Calculated properties

As measured, unstrained MgAl2O4 (spinel, Fd-3m) has a static permittivity of 8.3 (single crystal, 298 K). PBE gives magnesium aluminum oxide (MgAl2O4) (space group No. 160) (-1.5% isotropic strain within the (0001) plane) a static dielectric constant of 8.6.

Stillinger-Weber (force field) gives Cd2Zn2Se3Te (space group Pmm2) (+3.6% shear strain between [001] and [010]) (remark: without LO-TO splitting) a highest zone-center phonon frequency of 308 cm⁻¹.

PET-MAD-S 1.6 (machine-learned potential) gives indium gallium aluminum nitride (InGaAl4N6) (space group No. 8) a bulk modulus of 189 GPa.

PBE gives Au2CuSn3 intermetallic (space group No. 36) a formation energy of -0.13 eV per atom.

CHGNet 0.3.0 (machine-learned potential) gives tantalum germanide (TaGe) (space group No. 216) (remark: without LO-TO splitting) a highest zone-center phonon frequency of 222 cm⁻¹.

MACE-MPA-0+D3(BJ) (machine-learned potential) predicts that In6Te2Se3S (space group No. 8) (-4.5% isotropic strain within the (010) plane) has an energy relative to the unstrained cell of 19.98 meV/atom and a mean in-plane stress, positive in tension of -2.332 GPa.

PBEsol predicts that ordered CdSe0.25Te0.75 (space group No. 156) (-2% isotropic strain within the (0001) plane) has a volume of 31.9 Å³ per atom.

GLLB-SC predicts that In2BSbAs2 (space group No. 44) (-2.25% equibiaxial strain in (001), other strain components zero) has a computed smallest direct gap of 0.608 eV.

rigid-ion Morse (force field) predicts that ordered Ba0.5Sr0.5O (space group No. 123) has a volume of 19.0 Å³ per atom.

r2SCAN predicts that a sheet of NiSe has a density of states within about 0.2 eV of the Fermi level of 1.181 states/eV per atom.

PBEsol predicts that a sheet of Hf2ZrS4Se2 (+3.2% uniaxial strain along a shortest lattice vector) has an energy relative to the unstrained cell of 8.681 meV/atom and a uniaxial stress, positive in tension of 2.213 N/m.

Experimentally, CdS (P63mc) has a volume of 25.12 Å³/atom (diffraction). WC gives wurtzite CdS (space group No. 186) a volume of 24.7 Å³ per atom.

PBEsol gives antiperovskite ZnCNi3 (+3% equibiaxial strain in (001), other strain components zero) a density of states within about 0.2 eV of the Fermi level of 0.835 states/eV per atom, an energy relative to the unstrained cell of 27.56 meV/atom and a mean in-plane stress, positive in tension of 13.18 GPa.

PET-OMat-S (machine-learned potential) gives sodium neodymium bismuth antimonide (Na2NdBiSb) (space group No. 129) a formation energy of -0.34 eV per atom.

MACE-MPA-0 (machine-learned potential) predicts that GdZnTl intermetallic (space group No. 194) has a lowest optical phonon at the zone centre (negative if imaginary) of -61.27 cm⁻¹.

When Se (P3221) is measured, the volume is 27.10 Å³/atom (diffraction). optB86b-vdW gives trigonal Se a volume of 25.2 Å³ per atom.

vdW-DF-cx gives indium aluminum gallium phosphide (In3AlGa2P6) (space group No. 157) a mean electron effective mass of 0.14 electron masses.

As measured, unstrained MnSi (B20, P213) has an ordered moment of 0.4 μB (for Mn, approximate, helical ordered state). PBEsol predicts that FeSi-type MnSi (-1% isotropic strain within the (001) plane) has a density of states within about 0.2 eV of the Fermi level of 0.664 states/eV per atom, a spin polarisation near the Fermi level of -42.84 % and a largest spin moment on one atom of 0.949 μB.

Experimentally, Sb2S1.5Se1.5 (alloy, Pnma) has a band gap of 1.33 eV (nanostructure, optical absorption). HSE06 gives ordered Sb2S1.5Se1.5 (space group No. 11) (-0.5% isotropic strain within the (001) plane) a computed band gap of 1.36 eV.

revPBE gives Zr3SiO8 (space group Immm) (on the lattice of Sn3SiO8) a hole mass (harmonic mean over directions) of 1.787 m_e.

PBE predicts that Cd2SeSO8 (space group No. 6) (-1% isotropic strain within the (001) plane) has a lattice constant a of 4.942 Å, a lattice constant b of 6.545 Å, a lattice constant c of 5.064 Å, a density of 4.705 g/cm³, a mean distance to the nearest neighbour of 1.697 Å and a shortest distance from O to its first shell of neighbours of 1.472 Å.

HSE06 predicts that ZrSn2S3Se3 (space group No. 156) (using the TiSn2S3Se3 cell parameters) (remark: doubtful: the step to a band edge, which was taken from another method's bands, may not hold here) has a computed band gap of 0.60 eV.

r2SCAN gives MoO3 (space group Pm-3m) a shear modulus (Hill average) of 123.4 GPa, a Young's modulus (Hill average) of 314.3 GPa, an elastic constant C11 of 589.7 GPa, an elastic constant C12 of 52.03 GPa and an elastic constant C44 of 68.82 GPa.

r2SCAN gives ordered PbZr0.5Ti0.5O3 (space group No. 99) a formation energy of -2.63 eV per atom.

PBEsol gives tungsten rhenium sulfide (WReS4) (space group No. 187) (at 4.5 GPa) a density of states within about 0.2 eV of the Fermi level of 0.509 states/eV per atom and a largest spin moment on one atom of 0.001 μB.

PET-OMAD-S (machine-learned potential) gives GaB4P5 (space group No. 8) an elastic Debye temperature of 763.4 K.

r2SCAN predicts that InBP2 (space group No. 156) has a computed band gap of 0.00 eV.

Experimentally, BaBrI (Pnma) has a density of 5.2 g/cm³ (single crystal, Eu-doped). PBEsol gives BaBrI (space group F-43m) a density of 4.566 g/cm³, a mean distance to the nearest neighbour of 3.438 Å, a lattice constant a of 7.940 Å and a mean distance from the Br site to its 4 nearest neighbours of 3.438 Å.

When unstrained GaN (P63mc) is measured, the highest zone-centre phonon is 692 cm⁻¹ (300 K, inelastic x-ray scattering). Tersoff (force field) gives wurtzite GaN (space group No. 186) (+1.5% isotropic strain within the (11-20) plane) (remark: without LO-TO splitting) a highest zone-center phonon frequency of 771 cm⁻¹.

LDA gives CuAu-ordered In0.5Ga0.5Sb (space group No. 115) (+1% isotropic strain within the (001) plane) an energy relative to the unstrained cell of 1.107 meV/atom and a mean in-plane stress, positive in tension of 0.701 GPa.

PBEsol predicts that TaNbAsP (space group Imm2) (-1.5% biaxial strain in the (010) plane) has a density of states within about 0.2 eV of the Fermi level of 0.159 states/eV per atom, a mean Fermi velocity of 3.673 10⁵ m/s, an energy relative to the unstrained cell of 6.645 meV/atom and a mean in-plane stress, positive in tension of -4.248 GPa.

Measurements on unstrained ZrC (cubic, Fm-3m) find a shear modulus of 170 GPa (polycrystal, 293 K) and a Young's modulus of 406.7 GPa (ceramic, ASTM E1876 dynamic Young's modulus measurement). LDA gives zirconium carbide (ZrC) (space group No. 216) (using the SnC cell parameters) a shear modulus (Hill average) of 37.25 GPa, a Young's modulus (Hill average) of 103.9 GPa, an elastic constant C11 of 195.2 GPa, an elastic constant C12 of 150.1 GPa and an elastic constant C44 of 52.16 GPa.